First-principles data

Within TASK, hexagonal NbMnGaC (space group P$\bar{6}$m2) is found to have a magnetization M of 0.7 μ_B/atom.
tetragonal Ti$_{2}$Cu$_{3}$ (space group I4/mmm) (-1% isotropic strain within the (001) plane) was studied in r2SCAN, where its magnetization M equals 0.3 μ_B/atom.
Within r2SCAN, tetragonal Pt$_{3}$AuGa$_{4}$ (space group P4/mmm) is found to have a calculated bandgap of 0.0 eV.
orthorhombic Ir$_{2}$Rh$_{4}$Al$_{3}$Ga$_{3}$ (space group Pmmm) was studied in LDA (remark: doubtful: the average over energy may be far from the value at the Fermi level itself, and can even change the other way), where its DOS within ~0.4 eV of E$_{F}$ equals 0.386 states/eV per atom.
Within TM, hexagonal CsGdO$_{2}$ (space group P6$_{3}$/mmc) is found to have a magnetization M of 1.8 μ_B/atom.
Within r²SCAN+D3(BJ), orthorhombic C$_{4}$H$_{6}$N$_{2}$Te$_{2}$Ge (space group Pmmn) (pressurized to 4 GPa) is found to have a distance from germanium to the furthest atom in its first coordination sphere of 1.915 Å and a ΔV/V$_{0}$ of -22.46 %.
Within PBEsol, HfN (space group P63/mmc) (started as P63/mmc) (remark: doubtful) is found to have an average band velocity magnitude at E$_{F}$ of 5.100 10⁵ m/s.
Within PET-OMat-S (machine-learned potential), TaWCo3Ni3 (space group Amm2) (remark: without LO-TO splitting) is found to have a highest phonon wavenumber at q = 0 (without LO–TO splitting) of 284 cm^-1.
Within PBEsol, Ga5ScN6 (space group Pmm2) is found to have a S-wave velocity of the polycrystalline material of 3.836 km s⁻¹ and a Debye temperature from elastic wave velocities of 559.8 K.
Within r²SCAN0, BeZn3TeS3 (space group Imm2) (Cm order with 42% unlike pairs) is found to have a threshold energy for strong absorption (10 per micrometer) of 4.948 eV, a R at 589 nm of 16.18 %, a refractive index n (λ = 589 nm) of 2.346, an extinction coefficient κ (λ = 589 nm) of 0.000, a refractive index n (λ = 193 nm) of 3.345 and an extinction coefficient κ (λ = 193 nm) of 0.948.
tetragonal LaPtAuIn$_{2}$ (space group P4/nmm) was studied in TASK, where its DOS within ~0.2 eV of E$_{F}$ equals 0.549 states/eV per atom.
tetragonal terbium oxide telluride (Tb$_{2}$O$_{2}$Te) (space group I4/mmm) was studied in SevenNet-l3i5 (machine-learned potential), where its volume equals 20 A^3/atom. As measured, it has a volume of 19.32 Å³/atom (diffraction).
hexagonal Ga$_{4}$SiC$_{4}$ (space group P6$_{3}$mc) was studied in TASK, where its hole eff. mass (directional harmonic avg.) equals 0.546 m_e.
tetragonal tantalum(IV) oxide (TaO$_{2}$) (space group I4$_{1}$/a) was studied in DD-r²SCANH, where its calculated bandgap equals 1.4 eV. In experiments on TaO2 (P42/mnm), the band gap is 0.3 eV (film, spectroscopic ellipsometry).
SrPdCu4 (space group P-6m2) (+0.75% biaxial strain in the (0001) plane) was studied in HSE06, where its DOS within ~0.2 eV of E$_{F}$ equals 0.219 states/eV per atom.
Within r2SCAN, C6H6GaIO2 (space group P-1) is found to have a calculated minimum direct band gap of 3.585 eV.
trigonal Pb$_{5}$MgSe$_{3}$Te$_{3}$ (space group P3m1) was studied in MVS, where its calculated minimum direct band gap equals 1.226 eV.
monoclinic TaV$_{2}$S$_{3}$Se$_{3}$ (space group Cm) was studied in rev-vdW-DF2, where its volume equals 19 A^3/atom.
Within revM11, monoclinic Rb$_{2}$K$_{2}$AgAuSb$_{2}$ (space group Pm) is found to have a calculated minimum direct band gap of 5.702 eV.
Within HSE06+BSE, HgB2GeO6 (space group R-3) is found to have a 589 nm refractive index with excitonic contributions included of 1.998.
monoclinic C$_{12}$H$_{16}$CdN$_{2}$Se$_{8}$ (space group C2/m) was studied in rVV10 (remark: without LO-TO splitting), where its highest phonon wavenumber at q = 0 (without LO–TO splitting) equals 3112 cm^-1.
Within PBEsol, cubic HfPtNi$_{4}$ (space group F$\bar{4}$3m) is found to have a DOS within ~0.2 eV of E$_{F}$ of 0.999 states/eV per atom.
Within SevenNet-0 (machine-learned potential), Zn4Hg3Se3Te4 (space group R3m) (+2% biaxial strain in the (0001) plane) is found to have an E$_{strain}$ of 4.459 meV atom⁻¹ and a mean in-plane normal stress in the tension-positive convention of 1.181 GPa.
Within PBEsol, tetragonal Mn$_{6}$ZnSnN$_{2}$ (space group P4/mmm) is found to have a DOS within ~0.2 eV of E$_{F}$ of 0.765 states/eV per atom, a spin polarization around the Fermi energy of -28.35 % and a largest atomic spin magnetic moment of 1.075 μ_B.
PtS2O8 (space group C2/m) was studied in r²SCAN+rVV10, where its volume equals 13 A^3/atom.
Within PBEsol, monoclinic Ir$_{2}$NiCu$_{2}$Al$_{5}$ (space group Cm) (+1.5% isotropic strain within the (010) plane) is found to have a volume of 14 A^3/atom.
Within PET-OMAD-S+D3(BJ) (machine-learned potential), monoclinic PbCd$_{3}$S$_{4}$ (space group Cm) is found to have a frequency of the highest optical mode at Γ in the computed cell of 320.0 cm^-1 and a configurational energy (Pm ordering taken as zero) of -2.811 meV atom⁻¹.
orthorhombic Mn$_{2}$SeTe (space group Pmmn) was studied in SCAN+rVV10 (remark: not the ground state), where its DOS within ~0.2 eV of E$_{F}$ equals 0.184 states/eV per atom, its spin polarization around the Fermi energy equals 39.14 % and its largest atomic spin magnetic moment equals 4.509 μ_B.
trigonal In$_{4}$Al$_{2}$N$_{3}$Sb$_{3}$ (space group P3m1) (at the lattice parameters of In$_{4}$Al$_{2}$N$_{3}$As$_{3}$) was studied in r2SCAN, where its mean nearest-neighbour (NN) spacing equals 2.207 Å and its mean bond length between the Sb site and its 4 nearest neighbours equals 2.591 Å.
Within AM05, tetragonal Ba$_{3}$CaAg$_{4}$Se$_{2}$Te$_{2}$F$_{4}$ (space group I4mm) is found to have a calculated bandgap of 1.0 eV.
Within PBEsol, trigonal InGaPSb (space group P3m1) is found to have a G$_{VRH}$ of 30.56 GPa, a VRH Young's modulus of 78.00 GPa, a single-crystal elastic constant C11 of 103.7 GPa, a single-crystal elastic constant C12 of 40.79 GPa, a single-crystal elastic constant C13 of 27.67 GPa and a single-crystal elastic constant C33 of 123.5 GPa.
BaLaFeSnO6 (space group Pc) (spins alternating (001) planes) was studied in vdW-DF2, where its magnetization M equals 0.0 μ_B/atom.